DFT results

Q: What does PBEsol give for CoPdNi2Si8 [Cm] (-1.6% biaxial strain in the (001) plane)?
A: The calculated bandgap is 0.0 eV.

Task: estimate the LDA result for cubic Zr₃Sc [Pm3̄m].
Answer: average v_F 3.282 10⁵ m/s

Task: estimate the PBEsol result for orthorhombic LiLaCdP₂ [Pmmm] (at a pressure of 10 GPa).
Answer: largest Cd–ligand distance in the first coordination shell 2.758 Å and relative change in volume ΔV/V_0 -10.41 %

Task: estimate the HSE03 result for pyrochlore Sc₂Si₂O₇ (at a pressure of 6 GPa).
Answer: calculated bandgap 5.5 eV

Task: estimate the LDA result for K2Zn3N2Te [P6/mmm].
Answer: reciprocal of the direction-averaged inverse hole effective mass 0.544 m0

Q: What does PBEsol give for rhombohedral Co₂Fe₃ [R3̄m]?
A: The total magnetic moment per atom is 2.2 μB/atom.

Task: estimate the SevenNet-l3i5 (machine-learned potential) result for Al3As2Sb [Cm].
Answer: volume per atom 26 A^3/atom

Q: What does r²SCAN give for orthorhombic ordered Cd₀.₅Hg₀.₅Te [Pmn2₁]?
A: The lowest optical-branch frequency at the BZ center (negative for an imaginary mode) is 17.87 cm⁻¹.

Q: What does PBE give for diamond cubic Si [Fd3̄m]?
A: The ν_VRH is 0.215, the hardness (Vickers, empirical estimate) is 9.409 GPa, the isotropic aggregate V_P is 8.683 km s⁻¹, the isotropic aggregate V_S is 5.229 km s⁻¹ and the Debye temperature Θ_D from the average sound velocity is 629.4 K.
Experimentally, it has a Poisson's ratio of 0.23 (substrate), a Knoop hardness of 1150 kgf/mm² (cubic, 298 K), a longitudinal speed of sound of 9.1 km/s, a transverse speed of sound of 5.34 km/s and a Debye temperature of 625 K (approximate value).

Q: What does PBE give for Ru3Al [Immm] (remark: doubtful: it includes the strain energy of another functional's geometry)?
A: The formation energy from the elements is -0.1 eV atom⁻¹.

Q: What does vdW-DF-cx give for Hg8S5Se3 [P3m1] (remark: doubtful: it includes the strain energy of another functional's geometry)?
A: The formation energy from the elements is -0.3 eV atom⁻¹.

Q: What does PBE give for orthorhombic SrAl₂ZrO₆ [Imm2] (remark: doubtful: it includes the strain energy of another functional's geometry)?
A: The formation energy from the elements is -3.0 eV atom⁻¹.

Task: estimate the PET-MAD-S 1.6 (machine-learned potential) result for rhombohedral ordered Ga₀.₅Al₀.₅Sb [R3m] (under biaxial strain of +0.5% in the (0001) plane).
Answer: lowest optical-branch frequency at the BZ center (negative for an imaginary mode) 45.34 cm⁻¹

Q: What does PBE give for MgHfOs2C4 [P4mm]?
A: The formation energy from the elements is 0.4 eV atom⁻¹.

Q: What does PBEsol give for AgMg2GaS4 [Pmn21]?
A: The formation energy from the elements is -1.0 eV atom⁻¹.

Task: estimate the LDA result for tetragonal ordered In₀.₅Al₀.₅Sb [P4̄m2] (+4.5% shear, axes [001] and [110]).
Answer: calculated lowest direct bandgap 0.430 eV

Task: estimate the PBEsol result for orthorhombic PbSnOF₂ [Pmmn].
Answer: a-axis lattice constant 7.955 Å, length of lattice vector b 7.971 Å, unit cell dimension c 5.584 Å, mass per unit volume 7.127 g/cm3 and average nearest-neighbor distance ⟨d_NN⟩ 2.281 Å

Task: estimate the PBEsol result for orthorhombic CaF₂ [Pnma].
Answer: reciprocal of the direction-averaged inverse hole effective mass 2.147 m0

Task: estimate the PBE result for trigonal CoPt₂Ni₂Si₄ [P3m1] (ε_[0001] = -1%, uniaxial).
Answer: ⟨ε_⊥⟩ 0.177 %

Q: What does LDA give for rutile RuO₂ (at a pressure of 3 GPa)?
A: The volume per atom is 10 A^3/atom.
Experimentally, RuO2 (P42/mnm) at ambient pressure has a volume of 10.45 Å³/atom (diffraction).

Task: estimate the PBE result for cubic RbSrLaTeO₆ [F4̄3m].
Answer: volume per atom 16 A^3/atom

Task: estimate the PET-OMAD-S (machine-learned potential) result for rock-salt LiCl (+2% (110) biaxial strain, out-of-plane dimension fixed).
Answer: strain energy 3.144 meV per atom and average of the two in-plane principal stresses (tension taken as positive) 1.494 GPa

Q: What does PBEsol give for trigonal ordered PbGe₂.₅Si₂.₅ [P3m1] (under biaxial strain of +1.6% in the (0001) plane)?
A: The average DOS within approximately ±0.4 eV of the Fermi level is 0.113 states/eV per atom, the strain energy is 5.097 meV per atom and the average of the two in-plane principal stresses (tension taken as positive) is 2.095 GPa.

Q: What does PBEsol give for CoF2 [P42/mnm] (remark: not the ground state; doubtful: the run may have ended in a false, metastable or unconverged electronic or spin state)?
A: The largest local magnetic moment (spin contribution) is 2.549 Bohr magnetons.
Measurements on it find an ordered moment of 2.57 μB (rutile, powder, for Co, neutron diffraction).

Task: estimate the PBEsol result for trigonal Sn₂GeTe₃ [P3̄m1] (under biaxial strain of +0.8% in the (101̄0) plane).
Answer: unit cell dimension c 10.75 Å, mass per unit volume 6.541 g/cm3, average nearest-neighbor distance ⟨d_NN⟩ 3.055 Å, shortest Te–neighbor distance in the first coordination shell 2.981 Å, largest Te–ligand distance in the first coordination shell 3.137 Å and relative change in the (101̄0) interplanar spacing -0.633 %

Task: estimate the LDA result for wurtzite InSb [P63mc].
Answer: bulk modulus K 47 GPa
Measurements on InSb (F-43m) find a bulk modulus of 46.6 GPa (293 K).

Task: estimate the PBE result for HoMo2Ni10 [Immm].
Answer: a-axis lattice constant 4.658 Å, length of lattice vector b 8.348 Å and unit cell dimension c 8.456 Å

Task: estimate the PET-OMat-S (machine-learned potential) result for monoclinic Sb₄GaVO₁₀ [Cm] (remark: without LO-TO splitting).
Answer: highest-frequency Γ mode without LO–TO splitting 884 cm⁻¹

Task: estimate the vdW-DF result for orthorhombic W₃Ta₃PtAg [Pmmm] (under biaxial strain of -2.25% in the (001) plane).
Answer: average DOS within approximately ±0.2 eV of the Fermi level 0.846 states/eV per atom

Task: estimate the r²SCAN+D3(BJ) result for a 2D sheet of As₂Te₃ (ε_biax = -0.8% in plane).
Answer: electron affinity χ 4.0 eV

Q: What does r²SCAN give for orthorhombic Be₂ZnF₆ [C222] (+2.4% (001) biaxial strain, out-of-plane dimension fixed) (remark: doubtful)?
A: The reciprocal of the direction-averaged inverse hole effective mass is 4.271 m0.

Q: What does PBE give for β-quartz GeO₂?
A: The volume per atom is 17 A^3/atom.
In experiments on GeO2 (P42/mnm), the volume is 9.21 Å³/atom (diffraction).